{"compound": "Zn5Te2SSe2", "space_group": "P1", "system": "P1 order with 39% unlike pairs", "method": "DFT (PBEsol)", "volume [Å^3/atom]": 24}
{"compound": "Zn4Li5Ta", "space_group": "P4/mmm", "method": "DFT (r2SCAN)", "elastic stiffness c11 [GPa]": 99.16, "elastic stiffness c12 [GPa]": 37.03, "elastic stiffness c13 [GPa]": 35.00, "elastic stiffness c33 [GPa]": 49.53, "elastic stiffness c44 [GPa]": 36.33}
{"compound": "C4HN5", "space_group": "P2_1/c", "system": "at a pressure of 4 GPa", "method": "r²SCAN+D3(BJ)", "volume [Å^3/atom]": 10, "measured": "C4HN5 (P21/c) at ambient pressure: volume 12.72 Å³/atom (200 K, diffraction)"}
{"compound": "Bi2FeO6", "space_group": "Pnnm", "method": "hybrid DFT (HSE06)", "maximum local spin moment [Bohr magnetons]": 2.917}
{"compound": "PbBi2FeO6", "space_group": "R3", "system": "ordering with R3 symmetry, 29% of pairs unlike", "method": "DFT (PBEsol)", "remark": "doubtful: the cells may be in different spin or electronic states, so their differences needn't come from the stated change", "calculated energy band gap [eV]": 0.0}
{"compound": "CaLa2MnO6", "space_group": "R-3", "method": "DFT (PBEsol)", "a-axis lattice constant [Å]": 5.755, "lattice parameter c [Å]": 13.34, "ρ [g/cc]": 6.102, "avg. NN distance rNN [Å]": 2.026}
{"compound": "Y2CsBr7", "space_group": "Cmmm", "method": "hybrid DFT (HSE06)", "calculated direct gap Eg,dir [eV]": 4.120}
{"compound": "BaTaNO2", "space_group": "P4/mmm", "method": "SevenNet-l3i5 (machine-learned potential)", "bulk modulus B0 [GPa]": 178}
{"compound": "Rh3Ni2Cu", "space_group": "P3m1", "method": "DFT (r2SCAN)", "density of electronic states g(E) within roughly 0.2 eV on either side of the Fermi level [states/eV per atom]": 1.185, "spin polarization around the Fermi energy [%]": -27.37, "maximum local spin moment [Bohr magnetons]": 0.915}
{"compound": "V2MgO4", "space_group": "I4_1/amd", "system": "at a pressure of 2.5 GPa", "method": "DFT (PBEsol)", "total magnetic moment per atom [μB per atom]": 0.0}
{"compound": "Nb3Ru6Ti2Al", "space_group": "Immm", "method": "hybrid DFT (HSE06)", "remark": "doubtful: the average over energy may be far from the value at the Fermi level itself, and can even change the other way", "density of electronic states g(E) within roughly 0.4 eV on either side of the Fermi level [states/eV per atom]": 0.454}
{"compound": "CoNi7", "space_group": "R-3m", "method": "DFT (PBEsol)", "volume [Å^3/atom]": 10}
{"compound": "Ni3Ru3Ge2Si2", "space_group": "Cm", "system": "at the lattice parameters of Co3Ni3Ge2Si2", "method": "DFT (r2SCAN)", "density of electronic states g(E) within roughly 0.2 eV on either side of the Fermi level [states/eV per atom]": 0.565}
{"compound": "Cl", "space_group": "Cmce", "system": "at a pressure of 3 GPa", "method": "rev-vdW-DF2", "remark": "without LO-TO splitting", "highest Γ-point phonon frequency [1/cm]": 444, "measured": "Cl (Cmce) at ambient pressure: highest zone-centre phonon 539 cm⁻¹ (Raman spectroscopy)"}
{"compound": "C2Cl4N3P", "space_group": "Cmcm", "system": "-2% strain applied along the [001] axis", "method": "r²SCAN+D3(BJ)", "remark": "doubtful", "conduction-band effective mass [m0]": 3.81}
{"compound": "Cu7Ni2", "space_group": "Immm", "method": "MACE-MPA-0 (machine-learned potential)", "volume [Å^3/atom]": 12}
{"compound": "Al2Ga3Zr3", "space_group": "Pmmm", "system": "(100)-plane biaxial strain: -0.75%", "method": "DFT (r2SCAN)", "density of electronic states g(E) within roughly 0.2 eV on either side of the Fermi level [states/eV per atom]": 0.456, "E_strained − E_unstrained [meV/atom]": 1.238, "mean in-plane stress σ∥ (positive = tensile) [GPa]": -1.425}
{"compound": "Sr2CoOsO6", "space_group": "I4/m", "method": "DFT (PBEsol)", "enthalpy of formation [eV atom⁻¹]": -1.9}
{"compound": "Mg2BeSeTe2", "space_group": "Imm2", "system": "(010)-plane biaxial strain: -1.2%", "method": "PET-OMat-S (machine-learned potential)", "E_strained − E_unstrained [meV/atom]": 1.748, "mean in-plane stress σ∥ (positive = tensile) [GPa]": -0.871}
{"compound": "NiCaN", "space_group": "P4_2/mmc", "method": "DFT (r2SCAN)", "volume [Å^3/atom]": 15, "measured": "volume 14.98 Å³/atom (diffraction)"}
{"compound": "SrPd3B", "space_group": "Imma", "method": "DFT (PBEsol)", "volume [Å^3/atom]": 18}
{"compound": "Sr2Cs2PAs", "space_group": "P4mm", "method": "rMS-RPBEl", "calculated direct gap Eg,dir [eV]": 1.659}
{"compound": "TlSnAgS3", "space_group": "Cmcm", "system": "(001)-plane biaxial strain: -1.6%", "method": "DFT (r2SCAN)", "remark": "doubtful", "imaginary refractive index (589 nm)": 0.714}
{"compound": "FeYB", "space_group": "P4/nmm", "system": "ε_biax = +3% in the (001) plane, all other strains zero", "method": "r²SCAN+rVV10", "remark": "doubtful: it relaxed to a cell whose proportions differ from the given one's by over 8%", "density of electronic states g(E) within roughly 0.2 eV on either side of the Fermi level [states/eV per atom]": 0.618, "spin polarization around the Fermi energy [%]": -28.43, "maximum local spin moment [Bohr magnetons]": 1.769, "E_strained − E_unstrained [meV/atom]": 21.60, "mean in-plane stress σ∥ (positive = tensile) [GPa]": 7.138}
{"compound": "InBiCa2S5", "space_group": "Cmc2_1", "system": "at a pressure of 6 GPa", "method": "DFT (r2SCAN)", "volume [Å^3/atom]": 21}
{"compound": "Nb2Se3", "space_group": "P21/m", "system": "+1.2% biaxial strain in the (100) plane", "method": "GFN1-xTB (tight binding)", "volume [Å^3/atom]": 18, "measured": "unstrained Nb2Se3 (P21/m): volume 20.02 Å³/atom (diffraction)"}
{"compound": "AlLa4SiNO8", "space_group": "P2_1/c", "method": "DFT (PBEsol)", "first-shell ⟨d⟩ at the La site [Å]": 2.471}
{"compound": "C27H22N2O", "space_group": "P-1", "system": "at a pressure of 3 GPa", "method": "TASK", "harmonic average of the effective mass of holes over crystal directions [m0]": 1.986}
{"compound": "GaAu2Sc3", "space_group": "P4/mmm", "method": "DFT (PBEsol)", "remark": "without LO-TO splitting", "highest Γ-point phonon frequency [1/cm]": 233}
{"compound": "BiZr5", "space_group": "Cmmm", "method": "DFT (PBEsol)", "lowest optical phonon frequency at Γ (imaginary shown as negative) [1/cm]": 63.38}
{"compound": "BiZn2CdSb", "space_group": "P-3m1", "method": "hybrid DFT (HSE06)", "calculated energy band gap [eV]": 0.0}
{"compound": "C14H24Si2", "space_group": "C2/m", "system": "at a pressure of 2 GPa", "method": "HSE06+BSE", "binding energy Eb of the lowest-energy direct exciton [eV]": 2.078, "spectral position of the lowest-energy bright exciton [eV]": 4.761, "refractive index n at 589 nm with electron-hole interaction": 1.825}